Mg₃Zn₂Te₅ (I4̄m2), [001] axis strained uniaxially by +1.5% | PET-OMAD-S (machine-learned potential) | atomic volume: 31.2 Å³/atom
SrCu₂SiAs (I4mm) | r2SCAN meta-GGA | atomic volume: 17.9 Å³/atom
TiNiCuSi2 (I-4m2) | SevenNet-0 (machine-learned potential) | atomic volume: 13.3 Å³/atom
CaSn₂Sb (P4/mmm), under biaxial strain of -3% in the (001) plane | PET-OMat-S (machine-learned potential) | atomic volume: 27.3 Å³/atom
Pb₂CdSnTe₄ (P4mm) | vdW-DF3-opt2 | atomic volume: 32.2 Å³/atom
K₂PbSb₂ (Ibam) | HISS | atomic volume: 42.0 Å³/atom
TiAg₂Au (Fmmm) | BEEF-vdW | atomic volume: 17.9 Å³/atom
Pb₅Si₇ (P3m1) | DFT (PBEsol) | atomic volume: 27.3 Å³/atom
3C-Ag, [110] axis strained uniaxially by -2% | PET-MAD-S 1.6 (machine-learned potential) | atomic volume: 17.3 Å³/atom [experimental value: unstrained Ag (Fm-3m): volume 17.06 Å³/atom (diffraction)]
BaCa₄Te₅ (C2/m) | PBEsol+D3 | atomic volume: 32.8 Å³/atom
CaZn₃O₄ (R3̄m) | r2SCAN meta-GGA | atomic volume: 10.7 Å³/atom
InGaTe₂ (Pmn2₁) | DFT (PBEsol) | atomic volume: 28.0 Å³/atom
Li₂ZnSi (F4̄3m) | SCAN | atomic volume: 13.5 Å³/atom [experimental value: Li2ZnSi (P-3m1): volume 16.06 Å³/atom (diffraction)]
MgCdO2 (I-42d) | SevenNet-0 (machine-learned potential) | atomic volume: 14.5 Å³/atom
Ba2BiSbO6 (C2/m) | DFT (PBEsol) | atomic volume: 15.5 Å³/atom [experimental value: volume 15.54 Å³/atom (diffraction)]
Ba2SnGe (C2) | DFT (PBEsol) | atomic volume: 34.9 Å³/atom